First-principles data

We ran DFT-r2SCAN on MgCaBa (I4mm, no. 107) (+2% (110) biaxial strain, out-of-plane dimension fixed) and found that its mean distance to the closest neighbouring atom is 3.566 Å, its minimum first-shell coordination distance d<sub>min</sub> of Ba is 3.805 Å and its longest Ba bond length in the first coordination shell is 4.418 Å.
When Mg2AsCl (P4/mmm) is calculated with vdW-DF2, the minimum optical phonon frequency ω<sub>min</sub> at the Γ point (imaginary modes negative) is 51.67 cm-1.
When ordered In<sub>0.5</sub>Al<sub>0.5</sub>P<sub>0.5</sub>As<sub>0.5</sub> (Pmm2, no. 25) (uniaxially strained by +1.5% along [001], zero transverse strain) is calculated with rMS-RPBEl, the calculated band gap E<sub>g</sub> is 1.0 eV.
When Cd<sub>4</sub>Zn<sub>2</sub>Te<sub>5</sub>Se (Cm, no. 8) is calculated with DFT-PBEsol, the electron effective mass is 0.06 mₑ.
We ran DFT-PBEsol on silicon diselenide (I-42d, no. 122) (fixed GeSe<sub>2</sub> cell) and found that its electron effective mass is 0.50 mₑ.
We ran DFT-HSE06 on ordered NaIn<sub>0.5</sub>Ga<sub>0.5</sub>Se<sub>2</sub> (I-4, no. 82) (P = 1 GPa) (remark: without LO-TO splitting) and found that its ω<sub>max</sub>(Γ) is 257 cm-1.
When ordered BeHgSe<sub>0.5</sub>S<sub>1.5</sub> (Pm, no. 6) is calculated with DFT-r2SCAN, the mean atomic volume is 20 Å³ per atom.
When Mg2VO3 (C2/m) is calculated with DFT-PBEsol, the G<sub>Hill</sub> is 117.7 GPa, the Young's modulus (Voigt–Reuss–Hill average) is 286.0 GPa, the max. atomic spin moment m<sub>s</sub> is 1.998 μB, the ν<sub>VRH</sub> is 0.215, the v<sub>L</sub> (polycrystal) is 8.603 km/s and the shear sound speed (polycrystalline) is 5.182 km/s.
Experiment gives unstrained Au2Nb3 (I4/mmm) a volume of 17.34 Å³/atom (diffraction). We ran DFT-r2SCAN on Au<sub>2</sub>Nb<sub>3</sub> (I4/mmm, no. 139) (-2.4% (001) biaxial strain) and found that its mean atomic volume is 17 Å³ per atom.
When VNO (P21/c) is calculated with TASK, the hole effective mass (harmonic mean over directions) is 0.852 mₑ.
We ran DFT-PBEsol on Nb4C3N (Fmm2) and found that its E<sub>f</sub> is -0.5 eV per atom.
When IrNaRb<sub>2</sub>Cl<sub>6</sub> (Fm-3m, no. 225) is calculated with mBJ, the electron effective mass is 1.01 mₑ.